Calculated properties

Q: What does r2SCAN meta-GGA give for Ni4Pt5 [I4/mmm, No. 139]?
A: The bare plasma frequency ω_pl is 5.67 eV, the v_F,rms is 3.68 ×10⁵ m/s, the ρλ is 7.24 ×10⁻¹⁶ Ω m², the ω_p,min is 5.45 eV, the maximum plasma frequency is 5.77 eV and the resistivity–mean free path product along the best axis is 7.23 ×10⁻¹⁶ Ω m².

Q: What does r2SCAN meta-GGA give for Ba2Au4ZnGa3 [P-4m2, No. 115]?
A: The bare plasma frequency ω_pl is 4.26 eV, the v_F,rms is 5.21 ×10⁵ m/s, the ρλ is 15.7 ×10⁻¹⁶ Ω m², the ω_p,min is 4.12 eV, the maximum plasma frequency is 4.33 eV and the resistivity–mean free path product along the best axis is 14.1 ×10⁻¹⁶ Ω m².

Task: estimate the r2SCAN meta-GGA result for Pd2VAl [P4/mmm, No. 123].
Answer: bare plasma frequency ω_pl 3.58 eV, v_F,rms 3.85 ×10⁵ m/s, ρλ 16.2 ×10⁻¹⁶ Ω m², ω_p,min 3.33 eV, maximum plasma frequency 4.05 eV and resistivity–mean free path product along the best axis 15.6 ×10⁻¹⁶ Ω m²

Task: estimate the r2SCAN meta-GGA result for ScZr2Ti2 [P4/mbm].
Answer: bare plasma frequency ω_pl 3.55 eV, v_F,rms 2.93 ×10⁵ m/s, ρλ 11.8 ×10⁻¹⁶ Ω m², ω_p,min 2.54 eV, maximum plasma frequency 4.98 eV and resistivity–mean free path product along the best axis 6.06 ×10⁻¹⁶ Ω m²

Q: What does r2SCAN meta-GGA give for ScHf3Sn2C2 [P3m1, No. 156]?
A: The bare plasma frequency ω_pl is 4.53 eV, the v_F,rms is 6.58 ×10⁵ m/s, the ρλ is 16.7 ×10⁻¹⁶ Ω m², the ω_p,min is 2.90 eV, the maximum plasma frequency is 5.16 eV and the resistivity–mean free path product along the best axis is 13.6 ×10⁻¹⁶ Ω m².

Task: estimate the r2SCAN meta-GGA result for PtAu14Zn [Amm2, No. 38].
Answer: bare plasma frequency ω_pl 5.57 eV, v_F,rms 9.16 ×10⁵ m/s, ρλ 16.1 ×10⁻¹⁶ Ω m², ω_p,min 5.41 eV, maximum plasma frequency 5.85 eV and resistivity–mean free path product along the best axis 14.8 ×10⁻¹⁶ Ω m²

Q: What does r2SCAN+rVV10 give for La4SiAsSe2 [P2/m, No. 10]?
A: The bare plasma frequency ω_pl is 3.29 eV, the v_F,rms is 6.67 ×10⁵ m/s, the ρλ is 30.5 ×10⁻¹⁶ Ω m², the ω_p,min is 3.25 eV, the maximum plasma frequency is 3.32 eV and the resistivity–mean free path product along the best axis is 29.9 ×10⁻¹⁶ Ω m².

Q: What does r2SCAN meta-GGA give for VFeCoSi [F-43m, No. 216]?
A: The bare plasma frequency ω_pl is 1.66 eV, the v_F,rms is 1.98 ×10⁵ m/s, the ρλ is 37.5 ×10⁻¹⁶ Ω m² and the degree of spin polarization of the current is 67 %.

Task: estimate the r2SCAN+rVV10 result for Eu2CdP2 [Cmc2_1, No. 36].
Answer: bare plasma frequency ω_pl 0.65 eV, v_F,rms 2.07 ×10⁵ m/s, ρλ 273 ×10⁻¹⁶ Ω m², ω_p,min 0.37 eV, maximum plasma frequency 0.98 eV and resistivity–mean free path product along the best axis 133 ×10⁻¹⁶ Ω m²

Task: estimate the r2SCAN meta-GGA result for Zr6IrPd5 [Immm, No. 71].
Answer: bare plasma frequency ω_pl 4.03 eV, v_F,rms 3.49 ×10⁵ m/s, ρλ 11.5 ×10⁻¹⁶ Ω m², ω_p,min 3.27 eV, maximum plasma frequency 4.60 eV and resistivity–mean free path product along the best axis 8.71 ×10⁻¹⁶ Ω m²

Task: estimate the r2SCAN meta-GGA result for Ti3NiZn2 [P4/mmm, No. 123].
Answer: bare plasma frequency ω_pl 2.80 eV, v_F,rms 3.23 ×10⁵ m/s, ρλ 21.3 ×10⁻¹⁶ Ω m², ω_p,min 1.43 eV, maximum plasma frequency 3.28 eV and resistivity–mean free path product along the best axis 15.9 ×10⁻¹⁶ Ω m²

Q: What does r2SCAN meta-GGA give for BaNi5P3 [Cmcm, No. 63]?
A: The bare plasma frequency ω_pl is 2.59 eV, the v_F,rms is 2.56 ×10⁵ m/s, the ρλ is 20.7 ×10⁻¹⁶ Ω m², the ω_p,min is 2.02 eV, the maximum plasma frequency is 3.19 eV and the resistivity–mean free path product along the best axis is 14.5 ×10⁻¹⁶ Ω m².

Q: What does r2SCAN meta-GGA give for Y3S2 [R-3c, No. 167]?
A: The bare plasma frequency ω_pl is 1.37 eV, the v_F,rms is 1.83 ×10⁵ m/s, the ρλ is 53.7 ×10⁻¹⁶ Ω m², the ω_p,min is 1.05 eV, the maximum plasma frequency is 1.50 eV and the resistivity–mean free path product along the best axis is 47.6 ×10⁻¹⁶ Ω m².

Q: What does r2SCAN meta-GGA give for Ni2AuAl [P4/mmm, No. 123]?
A: The bare plasma frequency ω_pl is 2.79 eV, the v_F,rms is 3.87 ×10⁵ m/s, the ρλ is 27.6 ×10⁻¹⁶ Ω m², the ω_p,min is 2.57 eV, the maximum plasma frequency is 3.18 eV and the resistivity–mean free path product along the best axis is 23.3 ×10⁻¹⁶ Ω m².

Task: estimate the r2SCAN meta-GGA result for ZrPS [P4/nmm, No. 129].
Answer: bare plasma frequency ω_pl 5.01 eV, v_F,rms 7.30 ×10⁵ m/s, ρλ 15.9 ×10⁻¹⁶ Ω m², ω_p,min 1.79 eV, maximum plasma frequency 6.00 eV and resistivity–mean free path product along the best axis 11.4 ×10⁻¹⁶ Ω m²

Task: estimate the r2SCAN meta-GGA result for HfPtCuAl [F-43m, No. 216].
Answer: bare plasma frequency ω_pl 3.29 eV, v_F,rms 4.42 ×10⁵ m/s and ρλ 20.8 ×10⁻¹⁶ Ω m²

Task: estimate the r2SCAN meta-GGA result for Nb2IrB2 [P4/mbm].
Answer: bare plasma frequency ω_pl 3.53 eV, v_F,rms 2.92 ×10⁵ m/s, ρλ 13.0 ×10⁻¹⁶ Ω m², ω_p,min 3.49 eV, maximum plasma frequency 3.62 eV and resistivity–mean free path product along the best axis 12.1 ×10⁻¹⁶ Ω m²

Task: estimate the r2SCAN meta-GGA result for Y5Mg4Pd [P4/mmm, No. 123].
Answer: bare plasma frequency ω_pl 3.17 eV, v_F,rms 3.78 ×10⁵ m/s, ρλ 19.8 ×10⁻¹⁶ Ω m², ω_p,min 2.97 eV, maximum plasma frequency 3.26 eV and resistivity–mean free path product along the best axis 18.9 ×10⁻¹⁶ Ω m²

Q: What does r2SCAN meta-GGA give for MgTiRhPd [F-43m, No. 216]?
A: The bare plasma frequency ω_pl is 4.75 eV, the v_F,rms is 4.27 ×10⁵ m/s and the ρλ is 9.63 ×10⁻¹⁶ Ω m².

Q: What does r2SCAN meta-GGA give for VFeNi2 [P4/mmm, No. 123]?
A: The bare plasma frequency ω_pl is 3.21 eV, the v_F,rms is 2.53 ×10⁵ m/s, the ρλ is 15.7 ×10⁻¹⁶ Ω m², the ω_p,min is 3.04 eV, the maximum plasma frequency is 3.54 eV and the resistivity–mean free path product along the best axis is 13.7 ×10⁻¹⁶ Ω m².

Q: What does r2SCAN meta-GGA give for MgNb3Se6 [P6_322, No. 182]?
A: The bare plasma frequency ω_pl is 2.27 eV, the v_F,rms is 3.40 ×10⁵ m/s, the ρλ is 32.9 ×10⁻¹⁶ Ω m², the ω_p,min is 1.51 eV, the maximum plasma frequency is 2.57 eV and the resistivity–mean free path product along the best axis is 25.3 ×10⁻¹⁶ Ω m².

Q: What does r2SCAN meta-GGA give for YPd4CuAl2 [R-3m]?
A: The bare plasma frequency ω_pl is 5.43 eV, the v_F,rms is 6.06 ×10⁵ m/s, the ρλ is 10.9 ×10⁻¹⁶ Ω m², the ω_p,min is 4.38 eV, the maximum plasma frequency is 5.89 eV and the resistivity–mean free path product along the best axis is 9.77 ×10⁻¹⁶ Ω m².

Task: estimate the r2SCAN+rVV10 result for LiUPuSe4 [Imma].
Answer: bare plasma frequency ω_pl 0.43 eV, v_F,rms 1.28 ×10⁵ m/s, ρλ 410 ×10⁻¹⁶ Ω m², ω_p,min 0.39 eV, maximum plasma frequency 0.49 eV and resistivity–mean free path product along the best axis 393 ×10⁻¹⁶ Ω m²

Task: estimate the r2SCAN meta-GGA result for hexagonal niobium disilicide.
Answer: bare plasma frequency ω_pl 3.44 eV, v_F,rms 4.46 ×10⁵ m/s, ρλ 20.2 ×10⁻¹⁶ Ω m², ω_p,min 3.10 eV, maximum plasma frequency 4.02 eV and resistivity–mean free path product along the best axis 19.9 ×10⁻¹⁶ Ω m²
Measurements on it find a plasma energy of 2.3 eV (Drude fit to optical constants).